Calculated properties

Calculations on Sn3S4Se2 in P3m1 with r²SCAN+D3(BJ) yield a lattice parameter along the a axis of 3.715 Å, a c-axis lattice parameter of 18.13 Å, a theoretical density of 4.922 g/cc and an average nearest-neighbor distance of 2.607 Å.
With LDA, we obtain for HfTiAsP in P63mc a DOS near EF (about ±0.2 eV) of 0.312 states/eV per atom.
Calculations on ordered Mg2Ta0.5Nb0.5N3 in C2 with PET-OMAD-S (machine-learned potential) yield a volume of 10.3 Å3/atom.
With PBEsol, we obtain for AgRhCu3 in P2/m an enthalpy of formation of 0.17 eV per atom.
With r²SCAN+rVV10, we obtain for HfV2S3Se3 in P3m1 (lattice fixed to that of HfSn2S3Se3) a magnetic moment of 0.24 μB/atom.
With r²SCAN, we obtain for Ag2ZnIn2Se4S in Cm a calculated lowest direct band-gap energy E_dir of 0.423 eV.
With revTPSS, we obtain for CGe in I212121 a DOS near EF (about ±0.2 eV) of 0.030 states/eV per atom.
Calculations on In2Ga2AlP5 in R3m with PBEsol yield a directional harmonic mean hole mass ⟨1/mh*⟩⁻¹ of 0.213 m₀, an arithmetic mean of the Voigt and Reuss shear moduli of 40.87 GPa, a polycrystalline Young's modulus (Hill) of 104.0 GPa, an elastic stiffness c11 of 136.7 GPa and an elastic stiffness c12 of 48.00 GPa.
Calculations on LaGaSe2 in Pmc21 with HSE06 yield a lattice parameter along the a axis of 4.249 Å, a length of lattice vector b of 5.853 Å, a c-axis lattice parameter of 7.984 Å, a theoretical density of 6.132 g/cc, an average nearest-neighbor distance of 2.681 Å and an average distance between each Se atom and its closest neighbour of 2.579 Å.
With PBEsol+SOC, we obtain for D03 Fe3Ge (+2.4% uniaxial strain parallel to [111]) a magnetic moment of 1.45 μB/atom. Experiment gives unstrained Fe3Ge (Fm-3m) a saturation moment per atom of 1.323 μB (saturation magnetisation).
With r²SCAN, we obtain for InGa2N2As in P3m1 (+2.4% biaxial strain in the (10-10) plane) a volume of 16.7 Å3/atom.
With LDA, we obtain for CuNi3Al4 in Cmmm an enthalpy of formation of -0.60 eV per atom.
With rev-vdW-DF2, we obtain for Y3PdAg2 in P4/mmm (at 0.5 gigapascals) a volume of 22.5 Å3/atom.
Calculations on In2AlP2As in Cm with PBEsol (remark: doubtful) yield a one-third of the trace of the high-frequency dielectric tensor of 10.91 and a directionally averaged long-wavelength refractive index of 3.303.
Calculations on RhPtAl2 in Cmmm (lattice fixed to that of RhNiAl2) with HSE06 (remark: doubtful: it relaxed to a cell whose proportions differ from the given one's by over 8%) yield a calculated band gap of 0.00 eV.
With r²SCAN+SOC, we obtain for B2 CoZr in Pm-3m (remark: not the ground state) a DOS near EF (about ±0.2 eV) of 0.552 states/eV per atom, a largest single-site spin moment (m_max) of 1.484 μ_B and a magnitude of the largest atomic orbital magnetic moment of 0.050 μ_B.
Calculations on ZnAlBO4 in I-4 (biaxially strained by +1.6% in the (001) plane) with r²SCAN+D4 yield a static dielectric constant ε0 of 6.9.
Calculations on GaAl2B2Sb5 in R3m with optB88-vdW yield a volume of 25.3 Å3/atom.
Calculations on CuAu-ordered copper aluminum disulfide with PET-OMAD-S (machine-learned potential) (remark: without LO-TO splitting) yield a maximum zone-center phonon frequency (no LO-TO splitting) of 449 cm⁻¹. Experiment gives CuAlS2 (I-42d) a highest zone-centre phonon of 446 cm⁻¹ (single crystal, 300 K, Raman scattering).
With PBEsol, we obtain for SrRuIrAs2 in I-4m2 a lowest zone-centre optic mode frequency (negative when imaginary) of 91.29 cm⁻¹, a basal-plane resistivity due to electron-phonon scattering at room temperature of 53.83 μΩ-cm, a c-axis electron-phonon resistivity at room temperature of 58.75 μΩ-cm, a λe-ph of 0.598 and an average distance an electron travels between collisions at room temperature of 4.005 nm.
With PBEsol, we obtain for ordered ZnS0.4Se0.4Te0.2 in Imm2 a bulk modulus B of 66 GPa.
Calculations on Ga3AlP3N in Pmm2 with PBEsol yield a DOS near EF (about ±0.2 eV) of 0.016 states/eV per atom.
With vdW-DF2, we obtain for Y3SnSb4 in Pm-3m a DOS near EF (about ±0.4 eV) of 0.369 states/eV per atom and a maximum phonon frequency at Γ (simulation cell) of 140.7 cm⁻¹.
Calculations on indium monotelluride in C2/m with PET-OMAD-S+D3(BJ) (machine-learned potential) yield a volume of 32.9 Å3/atom. When InTe (Fm-3m) is measured, the volume is 29.22 Å³/atom (diffraction).
With r²SCAN, we obtain for L21 NbCo2Al (biaxially strained by -0.8% in the (001) plane) a lowest zone-centre optic mode frequency (negative when imaginary) of 224.4 cm⁻¹.
With PBEsol+DMFT, we obtain for ordered Ta1.5Nb0.5VN3 in P-6 a calculated band gap of 0.00 eV.
With GAM, we obtain for MgSc2GeO6 in P-3m1 a volume of 12.7 Å3/atom.
Calculations on CsPtO6I in P312 with GW (G₀W₀@PBEsol) yield a calculated lowest direct band-gap energy E_dir of 3.933 eV.
With HLE17, we obtain for ordered CdSe0.6Te0.4 in Imm2 (+1.6% biaxial strain parallel to (010), zero out-of-plane strain) a calculated lowest direct band-gap energy E_dir of 1.184 eV. When CdSe0.6Te0.4 (hexagonal, P63mc) is measured, the band gap is 1.55 eV (film, optical absorption).
With MS1, we obtain for MoAl5 in R-3c a volume of 15.3 Å3/atom. In experiments on it, the volume is 15.47 Å³/atom (diffraction).
Calculations on SrScAlTeSe3 in Aem2 with PBEsol yield a static dielectric constant ε0 of 12.6.
Calculations on orthorhombic tin monosulfide in Pnma (at 1 gigapascals) with r²SCAN yield a lowest zone-centre optic mode frequency (negative when imaginary) of 42.03 cm⁻¹, a mean κ_lat (T = 300 K) of 2.667 W/m·K and an average lattice thermal conductivity of the isotopically pure crystal at room temperature of 2.738 W/m·K. In experiments on SnS (Pnma) at ambient pressure, the thermal conductivity is 1.918 W/(m K) (polycrystal, 99% dense, 323 K, total conductivity from thermal diffusivity).